DFT results

tetragonal CuFSeSr (P4/nmm) was studied in DFT-HSE06, where its theoretical lowest direct bandgap equals 2.434 eV and its hole eff. mass (directional harmonic avg.) equals 0.693 m_e. In experiments on CuFSeSr (P4/nmm), the band gap is 2.8 eV (film, UV-vis-NIR optical transmission).
Within HSE06+BSE, tetragonal Ca₃In₂O₆ (I4/mmm) (at 6 GPa) is found to have a R at 589 nm of 12.26 % and a refractive index at 589 nm of 2.077.
cubic RuTi₃ (Fm3̄m) was studied in TPSS, where its density of states N(E) averaged over approximately EF ± 0.2 eV equals 0.975 states/eV per atom, its average Fermi velocity equals 3.394 10⁵ m/s, its electron spin polarization in an energy window around EF equals -12.07 % and its largest single-site spin moment (m_max) equals 1.151 μB.
Within MACE-MPA-0+D3(BJ) (machine-learned potential), triclinic ordered Al₀.₂₅Ga₀.₇₅Te₀.₂₅Se₀.₂₅S₀.₅ (P1) (P1 order with 50% unlike pairs) is found to have a V/N of 24 Å3/atom.
Ta2VSnSe8 (P3m1) was studied in DFT-HSE06, where its magnetic moment equals 0.1 μ_B/atom.
Within DFT-HSE06, rhombohedral Al₃Cu₃Ru (R3m) (-1% uniaxial strain along [11-20]) is found to have a V/N of 14 Å3/atom.
cubic PdTe (Fm3̄m) was studied in AM05, where its density of states N(E) averaged over approximately EF ± 0.2 eV equals 0.634 states/eV per atom and its average Fermi velocity equals 9.299 10⁵ m/s.
rhombohedral InMg₂MoO₆ (R3) (+1% biaxial strain in the (0001) plane) was studied in MS1, where its largest single-site spin moment (m_max) equals 0.857 μB, its E_strain equals 1.964 meV/atom and its avg. in-plane stress (+ = tension) equals 3.142 GPa.